DFT results

formula, symmetry, case, theory, remark, result, observed
Ba₄PbSeI₂, "P2/m, no. 10", -3% biaxial strain in the (001) plane, r²SCAN, -, unit-cell edge length a 8.265 Å; b-axis length 4.855 Å; lattice constant c 9.038 Å; calculated density 5.258 g/cm³; average nearest-neighbour interatomic distance 3.407 Å; shortest Pb nearest-neighbour distance 3.326 Å, -
Ag2CdSiSTe3, P1, P1 order with 50% unlike pairs, PBEsol, -, volume per atom 28.0 Å^3/atom, -
CaCu₂O₃, "Pmmn, no. 59", +0.5% biaxial strain in the (001) plane, r²SCAN, -, calculated bandgap energy 0.00 eV, -
C4H5BrClN3, P-1, -, rVV10, -, formation energy from the elements -0.23 eV per atom, -
Al5As4Sb, Imm2, +1.2% biaxial strain in the (001) plane, PBEsol, -, calculated bandgap energy 0.88 eV, -
Sc₂AgGa₂, "P4/mbm, no. 127", -, SCAN, -, D(E) averaged from about 0.2 eV below to about 0.2 eV above E_F 0.595 states/eV per atom, -
Cs₂LuScS₄, "R3̄m, no. 166", -, PBEsol, -, C13 27.36 GPa; C33 106.2 GPa; C44 29.99 GPa; Hill-averaged Poisson ratio 0.243; longitudinal sound speed in the polycrystalline material 4.257 km/s; polycrystalline transverse sound velocity 2.481 km/s, -
CsTlNaYCl6, F-43m, -, PBEsol, -, formation energy from the elements -1.96 eV per atom, -
Tl₂SCl₄Br₂, "I4/mmm, no. 139", -, HSE06, -, calculated smallest direct gap 2.871 eV; G_H 6.63 GPa; Young's modulus (Voigt–Reuss–Hill average) 17.09 GPa; C11 22.80 GPa; C12 7.83 GPa; C13 9.80 GPa, -
Ba₂FeCu₃Ga₁₀, "Cm, no. 8", at 5 GPa, r²SCAN+rVV10+SOC, -, D(E) averaged from about 0.4 eV below to about 0.4 eV above E_F 0.343 states/eV per atom, -
C₇H₇ClO₄, "P1̄, no. 2", -, rVV10, -, volume per atom 10.0 Å^3/atom, "volume = 10.36 Å³/atom (120 K, diffraction)"
Rb3TcO4, I-42m, +2% uniaxial strain along [100], WC, doubtful, directional harmonic mean hole mass ⟨1/m_h*⟩⁻¹ 5.715 mₑ, -
PbWSSe₃, "Pm, no. 6", -, HSE06, doubtful: it includes the strain energy of another functional's geometry, formation energy from the elements -0.25 eV per atom, -
SnPbSeTe, "P4/nmm, no. 129", "+1.5% biaxial strain in the (001) plane, other dimensions held", r²SCAN+rVV10, -, calculated smallest direct gap 0.229 eV, -
Sr2Ba2Mg2P2BiSb, Cm, -, HSE06, -, calculated bandgap energy 1.02 eV, -
HfTa₃Nb₂Ru₆, "P4mm, no. 99", -, PBEsol, -, volume per atom 15.7 Å^3/atom, -
PtGe₃Ni₂Si₃, "Amm2, no. 38", at 8 GPa, PBEsol, -, volume per atom 13.8 Å^3/atom, -
MnRh₇, "Fm3̄m, no. 225", -, PBEsol, -, net magnetic moment μ 0.00 Bohr magnetons per atom, -
Li₃MgTl₄, "P4̄m2, no. 115", -, r²SCAN, -, D(E) averaged from about 0.2 eV below to about 0.2 eV above E_F 0.397 states/eV per atom, -
Pb₅S₂SeTe₂, "I4mm, no. 107", -, WC, -, calculated smallest direct gap 0.685 eV, -
SrB₂PtO₆, "R3̄, no. 148", -1.2% biaxial strain in the (0001) plane, mBJ, -, directional harmonic mean hole mass ⟨1/m_h*⟩⁻¹ 2.901 mₑ, -
NaTiS2, P-3m1, -, PBEsol, -, Debye temperature from elastic wave velocities 462.2 K, -
CaIr₂In₂, "I4/mmm, no. 139", +2% uniaxial strain along [001], v2-sregTM, -, D(E) averaged from about 0.2 eV below to about 0.2 eV above E_F 0.453 states/eV per atom, -
Sr₄CuAuSb₂, "P4/mmm, no. 123", on the lattice of Sr4CuAuBi2, PBEsol, -, C33 73.68 GPa; C44 18.34 GPa; Hill-averaged Poisson ratio 0.234; longitudinal sound speed in the polycrystalline material 3.315 km/s; polycrystalline transverse sound velocity 1.954 km/s; Debye temperature from elastic wave velocities 206.9 K, -
TiNb₄, "C2/m, no. 12", -1.6% uniaxial strain along [100], r²SCAN, -, D(E) averaged from about 0.2 eV below to about 0.2 eV above E_F 1.410 states/eV per atom; strain-induced change in total energy 2.012 meV atom⁻¹; σ_uniaxial (tensile > 0) -1.941 GPa, -
Hg₃CdSe₂Te₂, "R3m, no. 160", -, BEEF-vdW, -, formation energy from the elements -0.17 eV per atom, -
Y₂O₂Te, "I4/mmm, no. 139", "+2% biaxial strain in the (110) plane, other dimensions held", PBEsol, doubtful, CBM effective mass 1.77 mₑ, -
RbAuF₆, "R3̄, no. 148", +1% biaxial strain in the (0001) plane, PBEsol, -, volume per atom 16.4 Å^3/atom, -
gamma-InSe, "R3m, no. 160", -2% uniaxial strain along [1-100], rev-vdW-DF2, doubtful: the gap is so narrow that the bands may be inverted, CBM effective mass 0.06 mₑ, "unstrained InSe (layered, R3m): electron mass = 0.124 m_e (single crystal, in the basal plane, 4 K, oscillatory magnetoabsorption with nonparabolicity fit)"
Sc2In3AlN6, P3m1, "+3.6% biaxial strain in the (0001) plane, other dimensions held", HSE06, -, average nearest-neighbour interatomic distance 2.285 Å; shortest Al nearest-neighbour distance 2.203 Å; maximum first-shell bond length around aluminum 2.206 Å, -
Ti₂Nb₂C₃, "R3̄m, no. 166", -, MACE-MPA-0 (machine-learned potential), -, volume per atom 11.9 Å^3/atom, -
Mo₂RhAl, "P4/mmm, no. 123", -, MACE-MPA-0 (machine-learned potential), -, G_H 92.19 GPa; Young's modulus (Voigt–Reuss–Hill average) 244.4 GPa; C11 387.3 GPa; C12 157.0 GPa; C13 176.4 GPa; C33 314.2 GPa, -